DFT results

LDA gives intermetallic CaLaYAg (P4mm, No. 99) an energy of formation of -0.14 eV/atom.

HSE06 predicts that CsLiCdO2 (C2/m) has a theoretical band gap of 2.89 eV.

r2SCAN predicts that Ag2ZnSiO4 (Pc) (-3% biaxial strain in the (001) plane) (remark: without LO-TO splitting) has a top optical phonon of 945 cm-1.

PBEsol+DMFT predicts that intermetallic NbCo2Pt (Fm-3m, No. 225) has a largest lasting moment of a d shell in the paramagnet of 0.713 μB, a largest instantaneous moment of a d shell of 1.754 μB and a mass enhancement of the quasiparticles of 2.165.

PBEsol gives HgCdSTe (R3m, No. 160) (remark: without LO-TO splitting) a top optical phonon of 257 cm-1.

vdW-DF3-opt1 predicts that SnGeSc2S5 (R3m) has a volume of 21.6 Å³/atom.

PBEsol gives potassium trifluorostannate(II) (KSnF3) (P2_1/m, No. 11) a mean electronic relative permittivity of 2.702 and a long-wavelength refractive index (mean over directions) of 1.644.

PBEsol gives monoclinic Cu2SiS3 (under uniaxial strain of +1.2% in the [001] direction) an energy relative to the unstrained cell of 0.803 meV/atom and a uniaxial stress, positive in tension of 1.263 GPa.

HSE06 gives MgRuPdIn (F-43m) (-2.4% biaxial strain in the (111) plane, other dimensions held) (remark: without LO-TO splitting) a top optical phonon of 309 cm-1.

r2SCAN+SOC gives PdCu4 (I4/m) (+2.25% uniaxial strain along [001], other dimensions held) a density of states within about 0.2 eV of the Fermi level of 0.313 states/eV per atom, an energy relative to the unstrained cell of 3.788 meV/atom and a uniaxial stress, positive in tension of 4.305 GPa.

HSE12s gives intermetallic V3CoIr2 (C2/m, No. 12) a density of states within about 0.4 eV of the Fermi level of 0.652 states/eV per atom and a highest zone-centre vibration of the computed cell of 285.6 cm⁻¹.

LDA predicts that strontium dicarbide (SrC2) (P4_2/mnm, No. 136) (remark: without LO-TO splitting) has a top optical phonon of 1942 cm-1. Experiment gives SrC2 (I4/mmm) a highest zone-centre phonon of 1852 cm⁻¹ (Raman).